DFT results

MnCl$_{3}$ [No. 148]
functional: r2SCAN+rVV10
magnetization M: 1.00 μ_B/atom

ZrNb$_{3}$CrN$_{5}$ [No. 44]
functional: HSE06
magnetization M: 0.16 μ_B/atom

NaGdRuH$_{6}$ [No. 216]
functional: SCAN+rVV10
magnetization M: 0.78 μ_B/atom

MnCoGe [Pnma], +2.25% shear strain between [100] and [001]
functional: SOGGA
magnetization M: 1.20 μ_B/atom
expt.: unstrained MnCoGe (Pnma): saturation moment per atom 1.387 μB (polycrystal, 5 K, SQUID magnetometry)